AlWSe4 in C2/m
functional: PET-MAD-S 1.6 (machine-learned potential)
V/N: 21.7 Å³ per atom

IrLa2O5 in I4/m, +0.8% biaxial strain in the (100) plane
functional: r²SCAN
V/N: 14.9 Å³ per atom

Ru5Nb3Ti2 in P4/mmm, at 10 GPa
functional: PET-MAD-S 1.6 (machine-learned potential)
V/N: 14.7 Å³ per atom

SbH3 in Ama2
functional: HSE06+D3(BJ)
V/N: 16.4 Å³ per atom

YHfIr2 in P4/mmm
functional: rev-vdW-DF2
V/N: 18.6 Å³ per atom

H8NC3Cl in P21/c, -1.2% uniaxial strain along [010]
functional: r2SCAN+D3(BJ)-ATM
V/N: 9.2 Å³ per atom
experiment: unstrained H8NC3Cl (P21/c): volume = 9.43 Å³/atom (293 K, diffraction)

C8H6S2 in P21/c, -0.75% uniaxial strain along [001]
functional: PET-OMat-S+D3(BJ) (machine-learned potential)
V/N: 11.6 Å³ per atom
experiment: unstrained C8H6S2 (P21/c): volume = 11.85 Å³/atom (173 K, diffraction)

AgCuGeS3 in Cm, -0.75% biaxial strain in the (001) plane
functional: r²SCAN
V/N: 20.2 Å³ per atom

Mg4SSe2Te in C2
functional: PBEsol
V/N: 26.8 Å³ per atom

Mg2Pb4Se5Te in P-3m1, -1.2% biaxial strain in the (11-20) plane
functional: PBEsol
V/N: 26.3 Å³ per atom

Al5CuAgIr in P3m1
functional: PBEsol
V/N: 15.5 Å³ per atom

CuO in R3m
functional: r²SCAN
V/N: 11.2 Å³ per atom
experiment: CuO (C2/c): volume = 10.11 Å³/atom (diffraction)

Pd2Pt2La4As3P in C2, +2% biaxial strain in the (001) plane
functional: MACE-MPA-0 (machine-learned potential)
V/N: 22.9 Å³ per atom

CaFeGe2 in Cmcm
functional: PBEsol
V/N: 18.4 Å³ per atom

ZnAu2Ga in P63/mmc
functional: r²SCAN
V/N: 17.4 Å³ per atom

AlAuSc in P-62c, +1.6% biaxial strain in the (10-10) plane
functional: SG4
V/N: 18.4 Å³ per atom